Formula & Symmetry & System & Method & Remark & Result & measured \\
\hline
Cd2 Mg2 S3 Se1 & R3m, #160 & - & DFT (PBEsol) & - & Debye characteristic temperature from elastic data 243.9 K & - \\
Ga2 S1 Sb2 Se1 Te4 & P2/m, #10 & - & r2SCAN+D3(BJ) & - & theoretical density 6.016 g/cc; mean nearest-neighbor separation 2.754 Å; cell parameter a 7.124 Å; cell parameter along the b axis 3.972 Å; c-axis length 10.03 Å; conventional-cell β 102.3 degrees & - \\
P2 Sc1 Zr1 & P4/mmm, #123 & - & BEEF-vdW & - & DOS within ~0.2 eV of EF 0.360 states/eV per atom; ⟨vF⟩ 6.773 10⁵ m/s; Voigt–Reuss–Hill shear modulus 74.07 GPa; Young's modulus E in the Hill approximation 183.4 GPa; elastic tensor component C11 208.9 GPa; elastic tensor component C12 102.5 GPa & - \\
As1 Au1 Ge1 & R3m, #160 & - & DFT (PBEsol) & doubtful & static dielectric constant ε0 15 & - \\
Al3 Hf2 Ir3 Mg3 Zr1 & Imm2, #44 & - & r2SCAN meta-GGA & - & calculated energy gap 1.2 eV & - \\
Ba1 Ca2 N8 Sr1 & P2, #3 & - & r2SCAN meta-GGA & - & mean atomic volume 15 Å^3/atom & - \\
Hf1 Re1 S2 Te2 & P3m1, #156 & - & HSE06 hybrid DFT & - & calculated energy gap 0.0 eV & - \\
TaIrGe & P-62m & - & HSE06 hybrid DFT & - & calculated energy gap 0.0 eV & TaIrGe (cubic half-Heusler (LiAlSi-type), F-43m): band gap 1.64 eV (ceramic, 300 K, UV-vis diffuse reflectance) \\
Ba4 Hf1 O8 Sn1 & Cmmm, #65 & - & PET-MAD-S 1.6 (machine-learned potential) & - & bulk modulus B0 112 GPa & - \\
H6 Mg2 Sr1 & P3̄1m, #162 & -2.25% isotropic strain within the (112̄0) plane & optPBE-vdW & without LO-TO splitting & highest Γ-point phonon frequency 1368 cm^-1 & - \\
Ca1 Cu1 Sn1 & P4/nmm, #129 & - & r2SCAN+SOC & - & mean atomic volume 23 Å^3/atom & - \\
L12 PtPd3 & Pm-3m & -1% biaxial strain in the (001) plane & DFT-LDA & - & DOS within ~0.2 eV of EF 1.918 states/eV per atom; strain energy per atom 1.398 meV atom⁻¹; average in-plane normal stress (+ tensile, − compressive) -2.226 GPa & - \\
BaZrS3 & R-3c & - & HSE06 hybrid DFT & - & calculated energy gap 1.7 eV & BaZrS3 (distorted perovskite, Pnma): band gap 1.81 eV (ceramic, 300 K, photoluminescence) \\
B1 C2 Ga1 K2 & C2/m, #12 & - & SG4 & - & DOS within ~0.4 eV of EF 0.182 states/eV per atom; mixing enthalpy with respect to P63/mmc KBC and P63/mmc KGaC 103.2 meV atom⁻¹ & - \\
Al1 As3 Ga1 In2 N1 & Cm, #8 & - & DFT (PBEsol) & - & formation enthalpy -0.2 eV/atom & - \\
S6 Sn2 Ti1 & P3̄1m, #162 & - & HSE06+D3(BJ) & - & calculated energy gap 0.8 eV & - \\